Q: What does SevenNet-0 (machine-learned potential) give for tetragonal MnNbBaP2 [I-4m2] (remark: without LO-TO splitting)?
A: The top zone-centre optical mode is 332 cm⁻¹.

Task: estimate the PET-OMat-S (machine-learned potential) result for PtNiSi2 [P4mm] (remark: without LO-TO splitting).
Answer: top zone-centre optical mode 393 cm⁻¹

Task: estimate the AM05 result for SnSi7 [P-43m] (remark: without LO-TO splitting).
Answer: top zone-centre optical mode 474 cm⁻¹

Q: What does optB86b-vdW give for anatase (titania) (-3% biaxial strain in the (100) plane) (remark: without LO-TO splitting)?
A: The top zone-centre optical mode is 687 cm⁻¹.
Experimentally, unstrained TiO2 (anatase, I41/amd) has a highest zone-centre phonon of 639 cm⁻¹ (powder, Raman).

Q: What does GGA-PBE give for trigonal Zn2MgS2Se [P3m1] (-3% biaxial strain in the (0001) plane) (remark: without LO-TO splitting)?
A: The top zone-centre optical mode is 361 cm⁻¹.

Task: estimate the rigid-ion Morse (force field) result for SrCaSn2O6 [P4/mmm] (remark: without LO-TO splitting).
Answer: top zone-centre optical mode 783 cm⁻¹

Task: estimate the PET-MAD-S 1.6 (machine-learned potential) result for cubic ruthenium monosilicide [P213] (on the lattice of CoSi) (remark: without LO-TO splitting).
Answer: top zone-centre optical mode 576 cm⁻¹

Q: What does WC give for B2 MgLi (remark: without LO-TO splitting)?
A: The top zone-centre optical mode is 320 cm⁻¹.

Task: estimate the SevenNet-0 (machine-learned potential) result for monoclinic Al8Cu3Ir [C2] (remark: without LO-TO splitting).
Answer: top zone-centre optical mode 310 cm⁻¹

Task: estimate the PET-MAD-S 1.6 (machine-learned potential) result for rhombohedral Ta2CSi [R-3m] (remark: without LO-TO splitting).
Answer: top zone-centre optical mode 636 cm⁻¹

Q: What does r2SCAN meta-GGA give for orthorhombic ZnMgSeTe [Pmm2] (remark: without LO-TO splitting)?
A: The top zone-centre optical mode is 287 cm⁻¹.

Task: estimate the GGA-PBE result for CuAu-ordered GaAs0.5P0.5 (remark: without LO-TO splitting).
Answer: top zone-centre optical mode 331 cm⁻¹

Task: estimate the SevenNet-l3i5 (machine-learned potential) result for trigonal WTa2CN2 [P3m1] (remark: without LO-TO splitting).
Answer: top zone-centre optical mode 621 cm⁻¹

Task: estimate the PBE+D3(BJ) result for L12 Ru3Nb [Pm-3m] (-1.6% biaxial strain in the (001) plane) (remark: without LO-TO splitting).
Answer: top zone-centre optical mode 225 cm⁻¹

Task: estimate the MACE-MPA-0 (machine-learned potential) result for orthorhombic Pd2CoTi3Ge3 [Amm2] (remark: without LO-TO splitting).
Answer: top zone-centre optical mode 264 cm⁻¹

Task: estimate the PET-OMat-S (machine-learned potential) result for spinel cadmium indium oxide (remark: without LO-TO splitting).
Answer: top zone-centre optical mode 563 cm⁻¹

Task: estimate the GGA-PBEsol result for HfZrN2F2 [P-4m2] (+1% uniaxial strain along [110]) (remark: without LO-TO splitting).
Answer: top zone-centre optical mode 653 cm⁻¹

Q: What does SevenNet-l3i5 (machine-learned potential) give for tetragonal Pb3Si2C [I-4m2] (remark: without LO-TO splitting)?
A: The top zone-centre optical mode is 385 cm⁻¹.

Q: What does PET-OMat-S (machine-learned potential) give for orthorhombic Hf2Ca2GeCl5 [Immm] (remark: without LO-TO splitting)?
A: The top zone-centre optical mode is 288 cm⁻¹.

Q: What does GFN1-xTB (tight binding) give for orthorhombic ordered GaP0.6As0.4 [Imm2] (remark: without LO-TO splitting)?
A: The top zone-centre optical mode is 336 cm⁻¹.

Task: estimate the GFN1-xTB (tight binding) result for orthorhombic Ni2CoRuSi8 [Cmmm] (remark: without LO-TO splitting).
Answer: top zone-centre optical mode 335 cm⁻¹

Task: estimate the GGA-PBEsol result for Cd2SSe [R3m] (remark: without LO-TO splitting).
Answer: top zone-centre optical mode 264 cm⁻¹

Task: estimate the PET-OMat-S (machine-learned potential) result for trigonal NbWTa [P3m1] (remark: without LO-TO splitting).
Answer: top zone-centre optical mode 186 cm⁻¹

Task: estimate the CHGNet 0.3.0 (machine-learned potential) result for AlBN2 [P3m1] (+2.4% uniaxial strain along [0001], other dimensions held) (remark: without LO-TO splitting).
Answer: top zone-centre optical mode 928 cm⁻¹

Q: What does MACE-MPA-0+D3(BJ) (machine-learned potential) give for cubic argentous oxide [Pn-3m] (+0.8% biaxial strain in the (110) plane) (remark: without LO-TO splitting)?
A: The top zone-centre optical mode is 522 cm⁻¹.
In the lab, unstrained Ag2O (Pn-3m) shows a highest zone-centre phonon of 540 cm⁻¹ (powder, 300 K, far-infrared absorption).

Q: What does PBE+D3(BJ) give for trigonal Al4TeSe2S [P3m1] (+1.5% biaxial strain in the (0001) plane, other dimensions held) (remark: without LO-TO splitting)?
A: The top zone-centre optical mode is 453 cm⁻¹.

Task: estimate the PET-OMat-S (machine-learned potential) result for trigonal Al2GaScN4 [P3m1] (remark: without LO-TO splitting).
Answer: top zone-centre optical mode 750 cm⁻¹

Q: What does PET-OMat-S+D3(BJ) (machine-learned potential) give for monoclinic AlGaInN3 [Cm] (remark: without LO-TO splitting)?
A: The top zone-centre optical mode is 744 cm⁻¹.

Task: estimate the PET-OMat-S (machine-learned potential) result for trigonal ordered Sn0.75Si1.25C [P3m1] (remark: without LO-TO splitting).
Answer: top zone-centre optical mode 797 cm⁻¹

Q: What does PET-OMAD-S (machine-learned potential) give for rhombohedral InGaAsN [R3m] (remark: without LO-TO splitting)?
A: The top zone-centre optical mode is 477 cm⁻¹.

Q: What does PET-MAD-S 1.6 (machine-learned potential) give for cubic yttrium hexaboride [Pm-3m] (remark: without LO-TO splitting)?
A: The top zone-centre optical mode is 1376 cm⁻¹.

Task: estimate the PET-OMAD-S (machine-learned potential) result for a sheet of ZrSSe (remark: without LO-TO splitting).
Answer: top zone-centre optical mode 323 cm⁻¹